Within rSCAN, LuScTa2O8 [P2] is found to have a hole effective mass m_h* harmonically averaged over directions of 2.193 m_e.
KNaInHg [P4/nmm] was studied in PET-OMat-S (machine-learned potential), where its formation energy equals -0.11 eV per atom.
Within DFT (PBE), CuAu-ordered Ga2SbAs [P-4m2] (+1% biaxial strain in the (001) plane, other dimensions held) (remark: without LO-TO splitting) is found to have a highest phonon wavenumber at q = 0 (without LO–TO splitting) of 213 cm⁻¹.
N₈Si₅Zr [R3̄m, rhombohedral] was studied in DFT (PBEsol), where its elastic Debye temperature θ_D equals 1007 K.
A 2D slab of MoNbS₄ (strained +1% along both in-plane axes) was studied in DFT-LDA, where its vacuum work function equals 6.25 eV.
Within r2SCAN meta-GGA, HfO₉Pb₃Sn₂ [Cmmm, orthorhombic] (in the Pb₃HfTi₂O₉ lattice) is found to have a calculated smallest direct gap of 3.209 eV.
Within GW (G₀W₀@PBE), h-BN [P6₃/mmc, hexagonal] (uniaxially strained by -1% along [112̄0]) is found to have a calculated smallest direct gap of 5.185 eV. Measurements on BN (hexagonal (h-BN), P63/mmc) find a smallest direct gap of 6.4 eV (film, 300 K, photocurrent spectroscopy).
TiCd2 [P63/mmc] (on the lattice of TiZn2) was studied in DFT (PBE), where its spin polarization P close to the Fermi level equals -23.71 %.
Within MACE-MPA-0 (machine-learned potential), Si5C3Ge2 [I-4m2] (at 4.5 GPa) (remark: doubtful: it relaxed to a cell whose proportions differ from the given one's by over 8%) is found to have an average volume per atom of 13.6 Å³/atom.
Within DFT (PBEsol), rutile-type O₂Te is found to have an average distance from each atom to its closest neighbor of 2.156 Å, a lattice parameter along the a axis of 5.047 Å, a lattice parameter c of 3.388 Å and a d_min(Te–any atom) of 2.156 Å. In experiments on it, a = 4.799, c = 3.778 Å (diffraction).
Within DFT (PBEsol), O₂Si [Pna2₁, orthorhombic] is found to have an average volume per atom of 15.1 Å³/atom. Measurements on O2Si (P3221) find a volume of 12.57 Å³/atom (diffraction).
GeN₄Si₂ [Pm, monoclinic] was studied in r2SCAN meta-GGA, where its calculated band-gap energy equals 4.23 eV.
AlGa₂LaS₆ [P4/mmm, tetragonal] was studied in SevenNet-l3i5 (machine-learned potential), where its c11 equals 36.71 GPa, its c12 equals 103.6 GPa, its c13 equals 58.03 GPa, its c33 equals 94.61 GPa and its c44 equals 0.20 GPa.
Within revPBE, ZrMoO5 [Pm] (+0.5% biaxial strain in the (010) plane) (remark: doubtful: the k-points may have missed a band edge, or a crossing of bands) is found to have an electron band mass of 0.78 m_e.
Al6AsP2Sb3 [Cm] (-1.6% uniaxial strain along [001]) was studied in DFT (PBE), where its electron band mass equals 0.13 m_e.
Within PET-OMat-S (machine-learned potential), AgB₂C₂In [P3̄m1, trigonal] is found to have a lowest q = 0 optical phonon frequency ν_opt (minus sign if imaginary) of -96.71 cm⁻¹.
Within DFT (PBE), ordered Na₀.₈Li₀.₂Br [I4/mmm, tetragonal] is found to have a G_H of 11.78 GPa, an E_VRH of 29.58 GPa, a c11 of 34.80 GPa, a c12 of 14.09 GPa and a c13 of 10.98 GPa.
MoS₅V [I4mm, tetragonal] (at p = 4 GPa) was studied in DFT (PBE), where its ΔV/V_0 equals -7.036 %.
Within PET-MAD-S 1.6 (machine-learned potential), MgGeSSe [R3m] is found to have a formation energy of -0.84 eV per atom.
AgBiNb₂O₇ [I4̄m2, tetragonal] (at p = 2.5 GPa) was studied in DFT (PBEsol), where its calculated band-gap energy equals 0.89 eV.
Within DFT (PBEsol), Hf3PtSi4 [Pm] (on the lattice of Ti3PtSi4) is found to have an average distance from each atom to its closest neighbor of 2.454 Å and an average nearest-neighbor distance at the 7-coordinate Hf site of 2.622 Å.
A 2D slab of AgBP₂S₆ (strained +1.5% along both in-plane axes) was studied in PBEsol+D3 (remark: doubtful: it relaxed to a cell whose proportions differ from the given one's by over 8%), where its electron band mass equals 0.81 m_e.
Within HSE06@PBE, Ga4Al4As7Sb [Pm] (-1% uniaxial strain along [001]) is found to have a calculated band-gap energy of 1.20 eV.
Within DFT-LDA, Ga₂InN₃ [Cm, monoclinic] is found to have a calculated smallest direct gap of 0.703 eV.
γ-O₃W ((001) in-plane biaxial strain of +2%) was studied in DFT (PBEsol), where its largest O–ligand distance in the first coordination shell equals 2.100 Å and its ε_⊥ (normal to the (001) plane) equals -2.430 %.
Within DFT-LDA, wurtzite CdTe [P63mc] (-3% biaxial strain in the (0001) plane) is found to have an electron band mass of 0.06 m_e. When unstrained CdTe (cubic, F-43m) is measured, the electron mass is 0.096 m_e.
ordered W₀.₅Mo₀.₅Te₀.₅Se₁.₅ [P1, triclinic] (ε = +2% along [001], all other strain components zero) was studied in rVV10 (remark: doubtful: it relaxed to a cell whose proportions differ from the given one's by over 8%), where its electron band mass equals 0.72 m_e.
Within DFT (PBEsol), Au₃Mn₂Ni₃ [P4̄m2, tetragonal] is found to have a magnetic moment of 1.14 μB/atom.
Cd₃Y [Fm3̄m, cubic] was studied in DFT-LDA, where its average volume per atom equals 20.9 Å³/atom. Experiment gives it a volume of 25.45 Å³/atom (diffraction).
Within rev-vdW-DF2, MnNiP2S6 [C2] is found to have a largest on-site spin moment of 4.062 μ_B.
Al₅Rh [Amm2, orthorhombic] (ε = +3% along [010], all other strain components zero) was studied in PW91, where its calculated band-gap energy equals 0.00 eV.
Within DFT (PBEsol), Co₃Ge₄Ni₄ [P3m1, trigonal] (under biaxial strain of +1% in the (112̄0) plane, other dimensions fixed) is found to have a density of states within about 0.4 eV of the Fermi energy of 0.865 states/eV per atom, an E(ε) − E(0) of 3.025 meV atom⁻¹ and an average in-plane stress (tensile positive) of 3.932 GPa.